First-principles data

Q: What does GGA-PBEsol give for Rb$_{3}$KCsF$_{5}$ in Cm?
A: The ε$_{s}$ is 8.

Task: estimate the HSE result for CsHSe in Pm.
Answer: theoretical E$_{g}$ 3.4 eV

Q: What does r²SCAN give for Ga$_{2}$In$_{2}$N$_{3}$As in Pm?
A: The formation enthalpy is -0.1 eV atom⁻¹.

Q: What does HSE give for AuIn$_{2}$LuO$_{6}$ in P$\bar{1}$?
A: The formation enthalpy is -1.7 eV atom⁻¹.

As measured, unstrained LiH (Fm-3m) has a volume of 8.45 Å³/atom (diffraction).
Q: What does rev-vdW-DF2 give for lithium hydride (LiH) in R3m (biaxial ε$_{∥}$ = -1.5%, (0001) plane)?
A: The average volume per atom is 8 Å3/atom.

Task: estimate the HSE result for BaYZn in P4/mmm (remark: doubtful: it includes the strain energy of another functional's geometry).
Answer: formation enthalpy -0.1 eV atom⁻¹

Q: What does SCAN0 give for TlCs$_{2}$Cl$_{3}$ in Immm (biaxial ε$_{∥}$ = -0.75%, (001) plane)?
A: The theoretical E$_{g}$ is 5.9 eV.

Q: What does GGA-PBEsol give for ZnIr$_{2}$Zr in P4/mmm?
A: The average volume per atom is 15 Å3/atom.